- rhombohedral Ti3CoPt2Ge3 (space group R32): SCAN+rVV10 density of states within about 0.4 eV of the Fermi energy 0.560 states/eV per atom
- hexagonal BaCd3Se4 (space group P6_3/mmc), on the lattice of BaCa3Se4: PBE0 computed energy gap 1.8 eV
- Ca3Si5 (space group P-62m): PBEsol (remark: without LO-TO splitting) highest optical phonon frequency at Γ 441 cm^-1
- tetragonal CaRhAl5 (space group P4/mmm): r2SCAN room-temperature resistivity 16 micro-ohm cm
- orthorhombic KAuSeS (space group Pmc2_1): PBEsol effective mass of electrons 0.64 m_0
- L10 MnPd (space group P4/mmm), -0.5% biaxial strain in the (001) plane: LDA density of states within about 0.4 eV of the Fermi energy 0.527 states/eV per atom, max. atomic spin moment ms 3.580 μB; vs experimental value: unstrained MnPd (CuAuI type, P4/mmm): ordered moment = 4.4 μB (for Mn, 298 K, neutron diffraction)
- Y3Al2InN6 (space group C2/m): r2SCAN computed smallest direct gap 1.895 eV
- trigonal BaSi2 (space group P-3m1), +0.75% biaxial strain in the (0001) plane: r2SCAN room-temperature resistivity 33 micro-ohm cm
- tetragonal ZrIn2Zn (space group I4/mmm): TPSS heat of formation -0.2 eV atom⁻¹
- cubic HfAuIn (space group F-43m): LDA direction-averaged hole mass mh (harmonic mean) 0.537 m_0, G_VRH 62.17 GPa, Young's modulus E in the Hill approximation 163.1 GPa, C11 209.8 GPa, C12 111.9 GPa
- β-PbO2 (space group P4_2/mnm), -2.4% biaxial strain in the (100) plane: vdW-DF3-opt1 computed energy gap 0.3 eV; vs experimental value: unstrained PbO2 (β, P42/mnm): optical gap = 1.7 eV
- InAl3P2As2 (space group Cmm2), on the lattice of InAl3P2Sb2: HSE06 computed energy gap 1.7 eV
- ScVO4 (space group P2/c), at 6 GPa: r2SCAN static relative permittivity 26
- orthorhombic CsH2I (space group Pmmn): PBEsol lowest zone-center optical phonon frequency (negative if imaginary) -157.5 cm^-1, ⟨ε∞⟩ 2.946, mean long-wavelength refractive index 1.716
- trigonal Ti2C (space group P-31m): r2SCAN D_calc 4.590 g/cm3, average nearest-neighbor distance 2.124 Å, lattice constant a 5.236 Å, c lattice constant 4.925 Å, ⟨dNN⟩ (Ti site, 3-fold coordination) 2.131 Å
- YAuS2 (space group R-3m): HSE06 computed smallest direct gap 3.606 eV
- tetragonal CaLaS2 (space group P4/mmm): HSE06 computed energy gap 0.0 eV
- TiPtRu2 (space group P4/mmm): LAK V/N 15 Å³ per atom
- tetragonal CdHgS2 (space group I-42d), +0.5% biaxial strain in the (100) plane: Stillinger-Weber (force field) (remark: without LO-TO splitting) highest optical phonon frequency at Γ 366 cm^-1
- hexagonal MoP, +1.2% shear strain between [11-20] and [0001]: PET-OMAD-S (machine-learned potential) (remark: without LO-TO splitting) highest optical phonon frequency at Γ 410 cm^-1; vs experimental value: unstrained MoP (P-6m2): highest zone-centre phonon = 409 cm⁻¹ (single crystal, Raman at room temperature)
- tetragonal La6InAgZn4 (space group I4/mmm): LDA computed energy gap 0.0 eV
- hexagonal HfNiAs (space group P6_3/mmc): HSE06 bulk modulus 172 GPa
- hexagonal HfZn3 (space group P6_3/mmc): PBEsol room-temperature resistivity 35 micro-ohm cm
- GaAs, +4.5% shear strain between [001] and [110]: GFN1-xTB (tight binding) E(ε) − E(0) 5.569 meV per atom, stress in shear 1.672 GPa
- YRhF6 (space group R-3): PBEsol (remark: doubtful) V/N 16 Å³ per atom
- Ca4AsPO (space group I4mm): HSE06 computed energy gap 2.0 eV
- tetragonal MoWO6 (space group P4/n): r2SCAN computed energy gap 1.2 eV
- trigonal SrMg2N2 (space group P-3m1), -1% biaxial strain in the (0001) plane: AM05 V/N 14 Å³ per atom
- trigonal RbAg3Te2 (space group P-3m1), +1.6% biaxial strain in the (0001) plane: PBEsol (remark: without LO-TO splitting) highest optical phonon frequency at Γ 227 cm^-1
- trigonal HgSe (space group P3_221), -0.75% uniaxial strain along [1-100]: PBEsol E(ε) − E(0) 0.136 meV per atom, σ (uniaxial, tension positive) -0.244 GPa
- MgLu3O (space group Pm-3m): LDA polycrystalline P-wave velocity 4.227 km s⁻¹, transverse sound velocity vt of the polycrystalline aggregate 2.521 km s⁻¹, Debye temperature ΘD from the average sound velocity 309.6 K
- tetragonal SrNbNO2 (space group P4mm), +4.5% shear strain between [100] and [001]: GW (G0W0@PBE) computed energy gap 2.9 eV; vs experimental value: unstrained SrNbNO2 (alloy, I4/mcm): band gap = 1.9 eV (optical absorption edge)